DFT results

hexagonal cadmium sulfide by SevenNet-l3i5 (machine-learned potential) -> G_H 15.06 GPa, polycrystalline Young's modulus (Hill) 41.28 GPa, second-order elastic constant C11 74.11 GPa, second-order elastic constant C12 45.60 GPa, second-order elastic constant C13 38.80 GPa, second-order elastic constant C33 83.90 GPa [experiment: shear modulus = 15 GPa (hexagonal, polycrystal, 293 K), Young's modulus = 42 GPa, C11 = 81.6 GPa (hexagonal, single crystal), C12 = 58.1 GPa (hexagonal, single crystal), C13 = 46.4 GPa (hexagonal (6mm), single crystal), C33 = 93.6 GPa]
CdZnTe2 (P-4m2) by PET-OMAD-S (machine-learned potential) -> G_H 18.05 GPa, polycrystalline Young's modulus (Hill) 47.45 GPa, second-order elastic constant C11 70.81 GPa, second-order elastic constant C12 20.07 GPa, second-order elastic constant C13 35.76 GPa, second-order elastic constant C33 59.38 GPa
potassium tetrafluorochlorate (KClF4) (No. 140) by PET-MAD-S 1.6 (machine-learned potential) -> G_H 8.56 GPa, polycrystalline Young's modulus (Hill) 22.77 GPa, second-order elastic constant C11 29.88 GPa, second-order elastic constant C12 14.67 GPa, second-order elastic constant C13 20.35 GPa, second-order elastic constant C33 33.32 GPa
Ce1 O2 S1 Ti1 (No. 123) by MACE-MPA-0 (machine-learned potential) -> G_H 47.95 GPa, polycrystalline Young's modulus (Hill) 130.4 GPa, second-order elastic constant C11 274.7 GPa, second-order elastic constant C12 149.6 GPa, second-order elastic constant C13 77.62 GPa, second-order elastic constant C33 251.1 GPa
C4 Hf1 Mo1 Ta2 (No. 160) by PET-MAD-S 1.6 (machine-learned potential) -> G_H 148.6 GPa, polycrystalline Young's modulus (Hill) 373.4 GPa, second-order elastic constant C11 448.6 GPa, second-order elastic constant C12 149.1 GPa, second-order elastic constant C13 178.7 GPa, second-order elastic constant C33 393.8 GPa
Al3GaAs4 (P3m1) by GFN1-xTB (tight binding) -> G_H 28.63 GPa, polycrystalline Young's modulus (Hill) 74.84 GPa, second-order elastic constant C11 105.6 GPa, second-order elastic constant C12 50.09 GPa, second-order elastic constant C13 35.05 GPa, second-order elastic constant C33 129.7 GPa
FeSi-type RuSi (P213) by PBE -> G_H 100.7 GPa, polycrystalline Young's modulus (Hill) 259.9 GPa, second-order elastic constant C11 292.9 GPa, second-order elastic constant C12 163.4 GPa, second-order elastic constant C44 135.4 GPa
In5PAs4 (R3m) by PET-MAD-S 1.6 (machine-learned potential) -> G_H 24.70 GPa, polycrystalline Young's modulus (Hill) 64.78 GPa, second-order elastic constant C11 95.93 GPa, second-order elastic constant C12 40.88 GPa, second-order elastic constant C13 34.46 GPa, second-order elastic constant C33 104.2 GPa
La2PN (P4/mmm) by optB88-vdW -> G_H 54.64 GPa, polycrystalline Young's modulus (Hill) 134.7 GPa, second-order elastic constant C11 155.0 GPa, second-order elastic constant C12 57.84 GPa, second-order elastic constant C13 37.94 GPa, second-order elastic constant C33 178.6 GPa
Co5Pd3 (P-6m2) by MEAM (force field) -> G_H 74.81 GPa, polycrystalline Young's modulus (Hill) 200.4 GPa, second-order elastic constant C11 325.9 GPa, second-order elastic constant C12 165.2 GPa, second-order elastic constant C13 138.9 GPa, second-order elastic constant C33 332.3 GPa
Ge2 S3 Se1 (No. 156) by PBE+D3(BJ) -> G_H 22.51 GPa, polycrystalline Young's modulus (Hill) 56.79 GPa, second-order elastic constant C11 131.9 GPa, second-order elastic constant C12 48.00 GPa, second-order elastic constant C13 14.42 GPa, second-order elastic constant C33 32.87 GPa
Co1 Ge1 Mo1 Si1 (No. 25) by PET-OMat-S (machine-learned potential) -> G_H 47.38 GPa, polycrystalline Young's modulus (Hill) 130.6 GPa, Hill-averaged Poisson ratio 0.378, longitudinal sound speed in the polycrystalline material 5.507 km s⁻¹, polycrystalline transverse sound velocity 2.438 km s⁻¹, Debye temperature from elastic constants 345.7 K
Al1 Ca2 O6 Ta1 (No. 123) by PBEsol -> G_H 108.5 GPa, polycrystalline Young's modulus (Hill) 273.0 GPa, second-order elastic constant C11 408.4 GPa, second-order elastic constant C12 90.48 GPa, second-order elastic constant C13 96.11 GPa
InGaAl2Sb4 (Cm) by PET-MAD-S 1.6 (machine-learned potential) -> G_H 25.02 GPa, polycrystalline Young's modulus (Hill) 63.93 GPa, Hill-averaged Poisson ratio 0.277, Vickers hardness H_V from an empirical formula 3.779 GPa, longitudinal sound speed in the polycrystalline material 4.064 km s⁻¹, polycrystalline transverse sound velocity 2.256 km s⁻¹
Ga1 N2 Sc1 (No. 123) by PET-OMAD-S (machine-learned potential) -> G_H 151.1 GPa, polycrystalline Young's modulus (Hill) 368.4 GPa, second-order elastic constant C11 462.0 GPa, second-order elastic constant C12 57.30 GPa, second-order elastic constant C13 140.9 GPa, second-order elastic constant C33 363.8 GPa
Mo1 Nb1 Si8 Ti2 (No. 25) by PET-OMat-S (machine-learned potential) -> G_H 67.20 GPa, polycrystalline Young's modulus (Hill) 174.4 GPa, Hill-averaged Poisson ratio 0.298, longitudinal sound speed in the polycrystalline material 6.928 km s⁻¹, polycrystalline transverse sound velocity 3.716 km s⁻¹, Debye temperature from elastic constants 506.9 K
Ge2 Ir1 Ni3 Si2 (No. 6) by PET-OMat-S (machine-learned potential) -> G_H 63.18 GPa, polycrystalline Young's modulus (Hill) 167.2 GPa
Ba2 O6 Sn1 Zr1 (No. 123) by SevenNet-l3i5 (machine-learned potential) -> G_H 89.26 GPa, polycrystalline Young's modulus (Hill) 222.3 GPa, Hill-averaged Poisson ratio 0.245, longitudinal sound speed in the polycrystalline material 6.424 km s⁻¹, polycrystalline transverse sound velocity 3.732 km s⁻¹, Debye temperature from elastic constants 499.4 K
Hf1 S8 Zr3 (No. 15) by MACE-MPA-0+D3(BJ) (machine-learned potential) -> G_H 36.31 GPa, polycrystalline Young's modulus (Hill) 95.30 GPa
KSbS2 (R-3m), on the lattice of KYS2 by PBE -> G_H 25.02 GPa, polycrystalline Young's modulus (Hill) 62.89 GPa, second-order elastic constant C11 81.65 GPa, second-order elastic constant C12 22.50 GPa, second-order elastic constant C13 27.71 GPa
bcc tantalum by SevenNet-0 (machine-learned potential) -> G_H 10.81 GPa, polycrystalline Young's modulus (Hill) 31.84 GPa, second-order elastic constant C11 227.3 GPa, second-order elastic constant C12 183.4 GPa, second-order elastic constant C44 6.44 GPa [experiment: shear modulus = 69.04 GPa (polycrystal, averaged literature data, extrapolated to 0 K with empirical linear temperature law), Young's modulus = 190 GPa, C11 = 267 GPa (single crystal, 300 K), C12 = 157.4 GPa (single crystal, 300 K), C44 = 82 GPa (single crystal, 300 K)]
marcasite iron disulfide (No. 58) by PET-MAD-S 1.6 (machine-learned potential) -> G_H 126.3 GPa, polycrystalline Young's modulus (Hill) 296.1 GPa, Hill-averaged Poisson ratio 0.172, longitudinal sound speed in the polycrystalline material 8.042 km s⁻¹, polycrystalline transverse sound velocity 5.061 km s⁻¹, Debye temperature from elastic constants 697.2 K [experiment: FeS2 (Pa-3): transverse speed of sound = 5.01 km/s (from the shear modulus and density); FeS2 (phase not stated): Debye temperature = 645 K (100 to 300 K, calorimetric, chosen to fit specific heat at 100-300 K); FeS2 (pyrite, Pa-3): shear modulus = 132.5 GPa, Young's modulus = 286.8 GPa (298 K, average value), Poisson's ratio = 0.15, longitudinal speed of sound = 8000 m/s (average P-wave velocity of mineral)]
Ge1 Si2 (No. 164) by PET-MAD-S 1.6 (machine-learned potential) -> G_H 50.35 GPa, polycrystalline Young's modulus (Hill) 125.2 GPa, second-order elastic constant C11 156.7 GPa, second-order elastic constant C12 49.18 GPa, second-order elastic constant C13 39.14 GPa, second-order elastic constant C33 164.3 GPa
rubidium hafnium chloride (Rb2HfCl6) (No. 225), at the lattice parameters of Cs2HfCl6 by PET-OMat-S+D3(BJ) (machine-learned potential) -> G_H 4.50 GPa, polycrystalline Young's modulus (Hill) 11.81 GPa, second-order elastic constant C11 15.13 GPa, second-order elastic constant C12 8.27 GPa, second-order elastic constant C44 5.39 GPa, Hill-averaged Poisson ratio 0.314
Al1 As1 Bi1 In1 (No. 25) by PET-MAD-S 1.6 (machine-learned potential) -> G_H 25.04 GPa, polycrystalline Young's modulus (Hill) 64.40 GPa, Hill-averaged Poisson ratio 0.286, longitudinal sound speed in the polycrystalline material 3.766 km s⁻¹, polycrystalline transverse sound velocity 2.063 km s⁻¹, Debye temperature from elastic constants 220.3 K
Hf3 N5 V2 (No. 71) by PET-OMat-S (machine-learned potential) -> G_H 124.3 GPa, polycrystalline Young's modulus (Hill) 317.7 GPa, Hill-averaged Poisson ratio 0.278, longitudinal sound speed in the polycrystalline material 6.069 km s⁻¹, polycrystalline transverse sound velocity 3.364 km s⁻¹, Debye temperature from elastic constants 506.3 K
manganese(II) bromide (MnBr2) (No. 166) by LDA (remark: not the ground state) -> G_H 12.67 GPa, polycrystalline Young's modulus (Hill) 33.02 GPa, second-order elastic constant C11 66.73 GPa, second-order elastic constant C12 23.24 GPa, second-order elastic constant C13 14.19 GPa, second-order elastic constant C33 32.93 GPa
Nb1 P3 Ta1 W1 (No. 156) by MACE-MPA-0 (machine-learned potential) -> G_H 120.8 GPa, polycrystalline Young's modulus (Hill) 307.6 GPa, second-order elastic constant C11 338.1 GPa, second-order elastic constant C12 150.7 GPa, second-order elastic constant C13 159.0 GPa, second-order elastic constant C33 437.9 GPa
NaCl-type strontium telluride by LDA -> G_H 23.27 GPa, polycrystalline Young's modulus (Hill) 58.29 GPa, second-order elastic constant C11 96.31 GPa, second-order elastic constant C12 10.64 GPa, second-order elastic constant C44 15.09 GPa
Fe1 Ir2 Ni1 (No. 187) by PET-OMat-S (machine-learned potential) -> G_H 120.9 GPa, polycrystalline Young's modulus (Hill) 317.7 GPa, second-order elastic constant C11 493.9 GPa, second-order elastic constant C12 187.1 GPa, second-order elastic constant C13 183.9 GPa, second-order elastic constant C33 460.3 GPa
Pb7 Pt2 Sn1 (No. 8) by PET-OMAD-S (machine-learned potential) -> G_H 15.51 GPa, polycrystalline Young's modulus (Hill) 41.93 GPa
Co1 Ni1 Pt1 Si6 (No. 107) by MACE-MPA-0 (machine-learned potential) -> G_H 36.85 GPa, polycrystalline Young's modulus (Hill) 102.7 GPa, second-order elastic constant C11 216.0 GPa, second-order elastic constant C12 110.5 GPa, second-order elastic constant C13 144.9 GPa, second-order elastic constant C33 212.5 GPa